First-principles data

In experiments on SrGeO3 (C2/c), the volume is 15.91 Å³/atom (293 K, diffraction). According to hybrid DFT (HSE06), SrGeO3 (Pm-3m) has a cell volume per atom of 10.9 Å³ per atom.
At the DFT (r2SCAN) level, NaAlSiS4 (I-4) shows a cell volume per atom of 22.7 Å³ per atom.